Calculated properties

* tetragonal BeH2 (beryllium hydride) (#136): LDA volume 5.4 Å³ per atom [expt.: BeH2 (Ibam): volume 8.09 Å³/atom (diffraction)]